YScSb2 (space group P-3m1, trigonal) by HSE06 => calculated band-gap energy 0.00 eV
monoclinic CoSb2 (space group P2_1/c, monoclinic) by HSE06 => calculated band-gap energy 0.00 eV; vs experiment: band gap 0.17 eV (thermal gap)
Ba2PtAs2 (space group C2/m, monoclinic), (010) face, 8.5 Å thick by WC => calculated band-gap energy 0.00 eV
YSc2Ir3 (space group P4/mmm), (110) surface, 6.8 Å film by MGGAC => calculated band-gap energy 0.00 eV
Ba2IrO4 (space group I4/mmm, tetragonal), (001) face, 6.6 Å thick by r2SCAN => calculated band-gap energy 0.00 eV; vs experiment: Ba2IrO4 (I4/mmm): band gap 0.11 eV (film, 295 K, optical absorption edge)
Cd2HgTe3, (010) film, roughly 14 Å in thickness, corresponding to a {110} face of the cubic parent by HSE06 => calculated band-gap energy 1.60 eV
CoGa2Al6 (space group Immm, orthorhombic), (110) face, 13.5 Å thick by PBEsol => calculated band-gap energy 0.00 eV
Mg2AgInS4 (space group Cm) by rVV10 => calculated band-gap energy 0.55 eV
Pt2CuIn4 (space group R-3m), (10-11) surface, 3.7 Å film by PBEsol => calculated band-gap energy 0.00 eV
Fe2C (space group Pbcm, orthorhombic), (010) face, 9.7 Å thick by HSE06 => calculated band-gap energy 0.00 eV
Hf2TiO6 (space group P4_2/mnm, tetragonal), (001) face, 14.0 Å thick by r2SCAN => calculated band-gap energy 3.04 eV
Cs3NaS2 (space group P-4m2, tetragonal) by r2SCAN => calculated band-gap energy 2.01 eV